Simulation summary

Formula  Symmetry  System  measured  Theory  Remark  Vacuum work function [eV]
B2 iron monoaluminide  -  (110) surface plane, 16.3 Å thick film  -  DFT (PBE)  -  4.54
niobium arsenide (NbAs)  I41md, No. 109  (100) surface plane, 3.4 Å thick film  -  DFT (PBE)  doubtful: the cells may differ in a second way, such as a distortion that only some of them made, so their differences needn't come from the stated change  4.83
Au2AgSn  Cmcm, No. 63  (001) surface plane, 9.8 Å thick film  -  DFT-LDA  -  4.91
HfZrCN  P3m1  (11-20) surface, 6.4 Å film  -  DFT (PBE)  -  3.42
NbSSe  R3m  sheet, 1 layer  -  optB88-vdW  doubtful  5.85
MgZn4O5  C2/m, No. 12  (100) surface plane, 8.7 Å thick film  -  r2SCAN+D4  -  4.90
PdZnAl4  I422, No. 97  (100) surface plane, 6.2 Å thick film  -  DFT-LDA  -  4.59
Zn2AsBr  R3m  sheet, 3 layers  -  optB88-vdW  doubtful  4.00
NbMo  Cmmm, No. 65  (010) surface plane, 4.5 Å thick film  -  DFT (PBEsol)  -  4.58
orthorhombic palladium diselenide  Pbca, No. 61  (100) surface plane, 15.8 Å thick film  PdSe2 (puckered pentagonal layered, Pbca): work function 4.88 eV (film, 20 layers, Kelvin probe force microscopy)  DFT-LDA  -  5.21
TaTiC2  P4/mmm, No. 123  (110) surface plane, 4.4 Å thick film  -  AM05  -  3.44
hafnium ditelluride (HfTe2)  P-3m1, No. 164  nanosheet, 1 monolayer  -  vdW-DF-cx  -  4.82
titanium diselenide (TiSe2)  -  V_Ti⁰ defect in a sheet, 36-atom host supercell  -  DFT (PBEsol)  doubtful  5.79
HfTiSi2  -  (010) film, about 10 Å thick (on the ordered crystal's own axes), with Zr for the outermost Hf  -  DFT (PBE)  -  3.73
rhombohedral Bi  R-3m  (0001) surface, 15.5 Å film  Bi (R-3m): work function 4.23 eV (photoelectric)  DFT (PBEsol)  -  4.12
orthorhombic iron tetraboride  -  (001) surface plane, 4.5 Å thick film  -  r2SCAN meta-GGA  doubtful  5.42